| Crystal | Space group | System | Theory | Cell volume per atom [Å³/atom] | experiment |
|---|---|---|---|---|---|
| Al<sub>2</sub>TeSe | R3m, #160 | - | DFT-LDA | 26.9 | - |
| Ni<sub>3</sub>Au | Pm-3m, #221 | - | DFT (r2SCAN) | 12.4 | - |
| ZrSi<sub>5</sub>N<sub>8</sub> | Pm, #6 | - | DFT (PBEsol) | 11.5 | - |
| PdCuSnBi | Pmm2, #25 | - | DFT (PBE) | 21.5 | - |
| NaCl-type SnS | - | - | DFT-LDA | 23.3 | volume 24.39 Å³/atom (diffraction) |
| TiVGe<sub>4</sub> | F222, #22 | -0.8% biaxial strain in the (001) plane | DFT-LDA | 14.3 | - |
| InGa<sub>2</sub>PAs<sub>2</sub> | P3m1, #156 | - | DFT (r2SCAN) | 23.8 | - |
| HfSSe | C2/m, #12 | at 3 GPa | PBE+D3(BJ) | 21.5 | - |
| Ta3Te4 | P63/m | - | DFT (r2SCAN) | 26.2 | - |
| Cd4Hg4Te7Se | P3m1 | +1.6% biaxial strain in the (10-10) plane | Stillinger-Weber (force field) | 33.6 | - |
| NbTiSi<sub>4</sub> | F222, #22 | - | PET-OMat-S (machine-learned potential) | 14.5 | - |
| rock-salt AgCl | - | -1.5% biaxial strain in the (110) plane | PBE+D3(BJ) | 21.0 | unstrained AgCl (Fm-3m): volume 21.33 Å³/atom (diffraction) |
| NbMoTe4 | P-6m2 | - | rev-vdW-DF2 | 25.9 | - |
| HfSiC2 | P63mc | at 5 GPa | PET-OMAD-S (machine-learned potential) | 12.7 | - |
| TaNbCN | P-6 | +0.75% biaxial strain in the (11-20) plane | DFT (PBE) | 12.0 | - |
| Mn<sub>2</sub>PbNb<sub>2</sub>O<sub>9</sub> | Cmc2<sub>1</sub>, #36 | - | PBE+U | 13.6 | - |
| Lu<sub>2</sub>ScAlO<sub>6</sub> | R-3, #148 | R-3 order with 64% unlike pairs | MACE-MPA-0 (machine-learned potential) | 11.8 | - |
| ZnSe | Fm-3m, #225 | - | DFT (PBE) | 19.4 | ZnSe (F-43m): volume 22.55 Å³/atom (diffraction) |
| Ag<sub>2</sub>CuSn | Pm, #6 | +3.6% uniaxial strain along [010] | PET-MAD-S 1.6 (machine-learned potential) | 17.4 | - |
| BaSn<sub>2</sub>PAs | P4mm, #99 | - | DFT (PBEsol) | 33.4 | - |
| LiBSiS4 | I-4 | - | DFT (PBEsol) | 18.0 | - |
| wurtzite LiF | P63mc | +1% biaxial strain in the (0001) plane | DFT (PBEsol) | 10.0 | unstrained LiF (Fm-3m): volume 8.17 Å³/atom (diffraction) |
| YMgAl | P-62m, #189 | - | DFT (PBEsol) | 22.8 | - |
| MoAsI | Pnma, #62 | +0.5% biaxial strain in the (001) plane | PBE+D3(BJ) | 22.3 | - |
| anti-litharge CuI | - | - | PET-MAD-S 1.6+D3(BJ) (machine-learned potential) | 25.9 | CuI (F-43m): volume 29.08 Å³/atom (diffraction) |
| GaAs | - | +3% uniaxial strain along [110] | bond-order (force field) | 23.0 | unstrained GaAs (F-43m): volume 22.59 Å³/atom (diffraction) |
| SbGa<sub>2</sub>AlN<sub>4</sub> | P-42m, #111 | - | revPBE | 13.7 | - |
| hexagonal Na<sub>3</sub>Bi | P6<sub>3</sub>/mmc, #194 | - | r2SCAN+rVV10 | 30.2 | - |
| Hf<sub>3</sub>Zr<sub>2</sub>TiN<sub>6</sub> | C2/m, #12 | +3.6% uniaxial strain along [001] | PET-OMAD-S (machine-learned potential) | 11.4 | - |
| CdAuSb | P4/nmm | - | DFT-LDA | 23.8 | - |
| TiWN<sub>2</sub> | R-3m, #166 | - | DFT (PBEsol) | 9.6 | - |
| Mg<sub>4</sub>HgO<sub>5</sub> | Immm, #71 | - | DFT-LDA | 10.2 | - |